{"formula": "rock-salt YN", "sg": "Fm-3m", "case": "-1.6% biaxial strain in the (110) plane", "xc": "GW (G0W0 from r²SCAN)", "theoretical energy gap [eV]": 0.67, "expt.": "unstrained YN (Fm-3m): band gap 1.5 eV"}
{"formula": "Al2Te3", "sg": "I4_1md", "xc": "DFT-PBEsol", "volume [A^3/atom]": 34.6}
{"formula": "ordered SrSe0.25Te0.75", "sg": "Cmmm", "case": "+2.4% uniaxial strain along [100]", "xc": "DFT-PBEsol", "remark": "doubtful", "electron effective mass [mₑ]": 0.34}
{"formula": "YTi3N4", "sg": "P6_3/mmc", "xc": "HSE12s", "volume [A^3/atom]": 10.2}
{"formula": "NbTi2O6", "sg": "P312", "xc": "DFT (r2SCAN)", "remark": "doubtful: the cells may be in different spin or electronic states, so their differences needn't come from the stated change", "average nearest-neighbor distance ⟨d_NN⟩ [Å]": 1.994, "lattice parameter a [Å]": 5.035, "unit-cell edge length c [Å]": 4.397}
{"formula": "Fr2TiH6", "sg": "P-3m1", "xc": "hybrid DFT (HSE06)", "theoretical energy gap [eV]": 3.05}
{"formula": "Zr2FeN", "sg": "P6_3/mmc", "xc": "PBEsol+SOC", "magnetic moment per atom [μB per atom]": 0.20}
{"formula": "BaVAs2O8", "sg": "C2/m", "case": "-0.5% biaxial strain in the (001) plane", "xc": "hybrid DFT (HSE06)", "theoretical energy gap [eV]": 2.79}
{"formula": "TiGa7", "sg": "Fm-3m", "xc": "DFT (LDA)", "DOS within ~0.2 eV of E_F [states/eV per atom]": 0.540}
{"formula": "TiMnFePt", "sg": "Pmmm", "case": "-1.2% uniaxial strain along [001]", "xc": "MVS", "remark": "doubtful", "magnetic moment per atom [μB per atom]": 1.21}
{"formula": "Pt3Se4Te2", "sg": "Cm", "case": "at 3 GPa", "xc": "rev-vdW-DF2", "DOS within ~0.2 eV of E_F [states/eV per atom]": 0.345}
{"formula": "RaPtCl6", "sg": "R-3m", "case": "+1.5% biaxial strain in the (0001) plane", "xc": "DFT (LDA)", "photon energy at which the absorption coefficient reaches 10 μm⁻¹ [eV]": 2.393, "589 nm reflectivity [%]": 20.68, "real part of the complex refractive index at 589 nm": 2.660, "absorption index k at 589 nm": 0.132, "real part of the complex refractive index at 193 nm": 1.929, "absorption index k at 193 nm": 0.512}
{"formula": "W4Ta3Mo9", "sg": "Pm-3m", "case": "+0.8% biaxial strain in the (110) plane", "xc": "DFT (r2SCAN)", "theoretical energy gap [eV]": 0.00}
{"formula": "InBPSb", "sg": "P3m1", "xc": "BEEF-vdW", "elastic Debye temperature θ_D [K]": 341.6}
{"formula": "ordered In0.875Ga0.125Te0.375Se0.625", "sg": "P3m1", "case": "at 4.5 GPa", "xc": "PBEsol0", "theoretical direct gap E_g,dir [eV]": 1.313}
{"formula": "W2TiSe6", "sg": "P-6m2", "case": "on the lattice of W2TiS6", "xc": "MS1", "DOS within ~0.2 eV of E_F [states/eV per atom]": 0.143}
{"formula": "Fe2Co3Sn", "sg": "P-3m1", "case": "on the lattice of Fe2Co3Ga", "xc": "DFT (r2SCAN)", "magnetic moment per atom [μB per atom]": 1.77}
{"formula": "TiCu2", "sg": "Cmcm", "case": "+0.75% uniaxial strain along [001]", "xc": "hybrid DFT (HSE06)", "volume [A^3/atom]": 13.3}
{"formula": "InAg2SnBi", "sg": "C2/m", "xc": "DFT-PBEsol", "remark": "without LO-TO splitting", "highest phonon wavenumber at q = 0 (without LO–TO splitting) [cm^-1]": 161}
{"formula": "Cu5Al6", "sg": "Immm", "xc": "DFT (r2SCAN)", "volume [A^3/atom]": 13.6}
{"formula": "SrHOCl", "sg": "P6_3mc", "xc": "hybrid DFT (HSE06)", "theoretical direct gap E_g,dir [eV]": 6.554}
{"formula": "RuCu2Al3", "sg": "P-3m1", "xc": "rev-vdW-DF2", "DOS within ~0.2 eV of E_F [states/eV per atom]": 0.309}
{"formula": "Sr2IrPt3In4", "sg": "P-4m2", "case": "at 3 GPa", "xc": "DFT (r2SCAN)", "remark": "doubtful: the k-mesh, or the interpolation on it, may be too coarse", "lattice parameter a [Å]": 4.467, "unit-cell edge length c [Å]": 11.16, "shortest bond length from Sr to its first coordination sphere [Å]": 3.393, "longest Sr bond length in the first coordination shell [Å]": 3.673}
{"formula": "orthorhombic LuNiO3", "xc": "hybrid DFT (HSE06)", "DOS within ~0.4 eV of E_F [states/eV per atom]": 0.076, "near-E_F spin polarization [%]": 100, "largest local magnetic moment (spin contribution) [μ_B]": 1.099, "expt.": "ordered moment 1.4 μB (for Ni, the larger of two Ni sites' moments, at 2 K, by neutron diffraction, on a powder)"}